* VNiGe (P-6m2): hybrid DFT (HSE06) density of states within about 0.2 eV of the Fermi level 0.524 states/eV per atom, mean Fermi velocity 4.357 10⁵ m/s
* CaFeSb2 (P4/nmm, no. 129), under 2 GPa pressure: DFT (r2SCAN) density of states within about 0.2 eV of the Fermi level 0.431 states/eV per atom, largest spin moment on one atom 2.851 μB
* Sc2Cd (I4/mmm, no. 139): DFT (PBEsol) density of states within about 0.2 eV of the Fermi level 1.589 states/eV per atom, mean Fermi velocity 2.361 10⁵ m/s
* Zr2Te (Cmcm), -1.5% biaxial strain in the (010) plane: DFT (r2SCAN) density of states within about 0.2 eV of the Fermi level 0.567 states/eV per atom, energy relative to the unstrained cell 5.887 meV/atom, mean in-plane stress, positive in tension -2.862 GPa
* HfTiGe (P4/nmm, no. 129): DFT (PBEsol) density of states within about 0.2 eV of the Fermi level 0.792 states/eV per atom
* Ni2InBi3 (Amm2): DFT (PBEsol) density of states within about 0.2 eV of the Fermi level 0.581 states/eV per atom
* FeAl (Pm-3m), +2% uniaxial strain along [110], other dimensions held: hybrid DFT (HSE06) (remark: doubtful: the cells may be in different spin or electronic states, so their differences needn't come from the stated change) density of states within about 0.2 eV of the Fermi level 0.318 states/eV per atom, spin polarisation near the Fermi level -43.52 %, largest spin moment on one atom 2.577 μB [experiment: unstrained FeAl (Pm-3m): ordered moment 0 μB (for Fe)]
* MgZrPdIn (F-43m): WC density of states within about 0.2 eV of the Fermi level 0.439 states/eV per atom, mean Fermi velocity 5.201 10⁵ m/s
* MnFePt2Ni4 (Pmm2): DFT (r2SCAN) density of states within about 0.2 eV of the Fermi level 0.482 states/eV per atom, spin polarisation near the Fermi level -39.19 %, largest spin moment on one atom 3.774 μB
* Co3Pd (P-6m2, no. 187), lattice fixed to that of Co3Ni: DFT (PBEsol) density of states within about 0.2 eV of the Fermi level 0.873 states/eV per atom, mean Fermi velocity 3.377 10⁵ m/s, spin polarisation near the Fermi level -57.88 %, largest spin moment on one atom 1.613 μB, magnetocrystalline anisotropy (positive for an easy axis) 0.052 meV/atom, magnetocrystalline anisotropy per volume (positive for an easy axis) 0.808 MJ/m³
* TiMoCN (R3m, no. 160): WC density of states within about 0.2 eV of the Fermi level 0.391 states/eV per atom, mean Fermi velocity 5.266 10⁵ m/s
* Pt2TaS6 (C2/m, no. 12): rVV10+SOC density of states within about 0.2 eV of the Fermi level 0.573 states/eV per atom
* HfTi2N2 (Immm, no. 71): vdW-DF3-opt1 density of states within about 0.2 eV of the Fermi level 0.398 states/eV per atom
* Al2TaC2 (Immm, no. 71): DFT (r2SCAN) density of states within about 0.2 eV of the Fermi level 0.351 states/eV per atom
* Al3SbSeS2 (Cm): rev-vdW-DF2 density of states within about 0.2 eV of the Fermi level 0.410 states/eV per atom
* SnMo2Se2Te4 (P3m1): DFT (PBEsol) density of states within about 0.2 eV of the Fermi level 0.237 states/eV per atom
* Ti2AlC MAX phase (P63/mmc, no. 194), under uniaxial strain of -1% in the [0001] direction: hybrid DFT (HSE06) density of states within about 0.2 eV of the Fermi level 0.240 states/eV per atom, energy relative to the unstrained cell 1.244 meV/atom, uniaxial stress, positive in tension -2.979 GPa
* Cr3Pt5 (P4/mmm), on the lattice of V3Pt5: DFT-LDA density of states within about 0.2 eV of the Fermi level 1.183 states/eV per atom, spin polarisation near the Fermi level 5.07 %, largest spin moment on one atom 0.320 μB
* V5MnSi2 (P-4m2): mBEEF density of states within about 0.2 eV of the Fermi level 0.628 states/eV per atom
* MoIr2Co (Cmcm, no. 63), +1.5% (001) biaxial strain: SG4 density of states within about 0.2 eV of the Fermi level 0.879 states/eV per atom, energy relative to the unstrained cell 11.65 meV/atom, mean in-plane stress, positive in tension 9.155 GPa
* Zr4BN3 (Pm-3m, no. 221), under 6 GPa pressure: DFT (PBEsol) density of states within about 0.2 eV of the Fermi level 0.307 states/eV per atom
* Nb7W (I4/mmm, no. 139): LDA (VWN) density of states within about 0.2 eV of the Fermi level 1.262 states/eV per atom
* La3ScPt4 (P4/mmm, no. 123), lattice fixed to that of Ca3ScPt4: vdW-DF-cx+U (remark: doubtful) density of states within about 0.2 eV of the Fermi level 0.700 states/eV per atom
* AuSi4Sb2 (C2/m, no. 12), +1% (001) biaxial strain: hybrid DFT (HSE06) density of states within about 0.2 eV of the Fermi level 0.248 states/eV per atom, energy relative to the unstrained cell 2.244 meV/atom, mean in-plane stress, positive in tension 1.615 GPa
* CoPt (P-3m1, no. 164): MS0 density of states within about 0.2 eV of the Fermi level 0.619 states/eV per atom, mean Fermi velocity 5.342 10⁵ m/s, spin polarisation near the Fermi level -43.13 %, largest spin moment on one atom 2.069 μB [experiment: CoPt (P4/mmm): ordered moment 1.7 μB (powder, for Co, neutron diffraction)]
* ordered Mo0.5W0.5Ge2 (Cmmm, no. 65): TM density of states within about 0.2 eV of the Fermi level 0.217 states/eV per atom
* AgCu3Bi3 (I4mm, no. 107): DFT (r2SCAN) density of states within about 0.2 eV of the Fermi level 0.380 states/eV per atom
* Fe3Al (I4/mmm, no. 139), without spin polarization: LDA (VWN) density of states within about 0.2 eV of the Fermi level 2.139 states/eV per atom
* HfN (P63/mmc, no. 194), under uniaxial strain of -1.5% in the [0001] direction: DFT-LDA density of states within about 0.2 eV of the Fermi level 0.247 states/eV per atom
* PtPd2Cu (P4/mmm, no. 123): DFT (r2SCAN) density of states within about 0.2 eV of the Fermi level 0.893 states/eV per atom, mean Fermi velocity 4.063 10⁵ m/s, shear modulus (Hill average) 57.39 GPa, Young's modulus (Hill average) 157.2 GPa, elastic constant C11 246.9 GPa, elastic constant C12 163.7 GPa
* WC-type MoN (P-6m2): MS2 density of states within about 0.2 eV of the Fermi level 0.539 states/eV per atom, mean Fermi velocity 6.453 10⁵ m/s
* W2B3 (Imm2, no. 44), +1% (100) biaxial strain: vdW-DF-C09 density of states within about 0.2 eV of the Fermi level 0.271 states/eV per atom